With DFT (PBEsol), we obtain for Pb₆S₅Se (C2/m, #12) (4 GPa) a lattice constant a of 12.99 Å, a lattice constant b of 5.811 Å, a lattice constant c of 8.226 Å, a density of 8.357 g/cm³, a mean distance to the nearest neighbour of 2.885 Å and a shortest distance from Se to its first shell of neighbours of 2.906 Å.
Calculations on VCu₂LiF₇ (C2/c, #15) with PBE+U yield a lattice constant a of 11.59 Å, a lattice constant b of 7.563 Å, a lattice constant c of 7.514 Å and a β of the conventional cell of 118.8 °.
Calculations on GeSi₂C₂ (R3m, #160) with DFT (PBEsol) yield a lattice constant a of 3.206 Å, a lattice constant c of 41.68 Å, a density of 4.103 g/cm³, a mean distance to the nearest neighbour of 1.960 Å, a shortest distance from Si to its first shell of neighbours of 1.875 Å and a longest distance from Si to its first shell of neighbours of 2.359 Å.
Calculations on WTaSe₂Te₂ (P-6m2, #187) (-2% uniaxial strain parallel to [1-100]) with rev-vdW-DF2 yield a lattice constant a of 3.438 Å, a lattice constant c of 13.54 Å, a density of 9.206 g/cm³, a mean distance to the nearest neighbour of 2.659 Å, a shortest distance from Se to its first shell of neighbours of 2.598 Å and a longest distance from Se to its first shell of neighbours of 2.615 Å.
Calculations on demicheleite-(I) (BiSI) (Pnma, #62) (-3% uniaxial strain parallel to [100]) with r²SCAN+D3(BJ) yield a lattice constant a of 8.346 Å, a lattice constant b of 4.184 Å, a lattice constant c of 10.53 Å, a density of 6.649 g/cm³, a mean distance to the nearest neighbour of 2.804 Å and a shortest distance from S to its first shell of neighbours of 2.596 Å. In the lab, BiSI (Pnma) shows a = 8.516, b = 4.176, c = 10.264 Å (powder, 300 K, synchrotron XRD, on the paper's own axes). In the lab, unstrained BiSI (paraelectric phase I, Pnma) shows a density of 6.6 g/cm³.
With DFT (r2SCAN), we obtain for Al₂Ti₅C₃ MAX phase a lattice constant a of 3.067 Å, a lattice constant c of 48.49 Å, a density of 4.153 g/cm³, a mean distance to the nearest neighbour of 2.258 Å, a shortest distance from Ti to its first shell of neighbours of 2.073 Å and a longest distance from Ti to its first shell of neighbours of 2.194 Å. As measured, it has a = 3.064, c = 48.23 Å (powder, X-ray diffraction).
With DFT-LDA, we obtain for InGaAsSb (R3m, #160) (+1.5% uniaxial strain parallel to [0001]) a lattice constant a of 4.264 Å, a lattice constant c of 21.25 Å, a density of 5.676 g/cm³, a mean distance to the nearest neighbour of 2.535 Å, a shortest distance from In to its first shell of neighbours of 2.624 Å and a longest distance from In to its first shell of neighbours of 2.821 Å.
Calculations on PtHfS₄ (P2/m, #10) (-0.8% uniaxial strain parallel to [001]) with PBE+D3(BJ) yield a lattice constant a of 5.637 Å, a lattice constant b of 3.600 Å, a lattice constant c of 5.836 Å, a density of 7.043 g/cm³, a mean distance to the nearest neighbour of 2.445 Å and a shortest distance from Pt to its first shell of neighbours of 2.419 Å.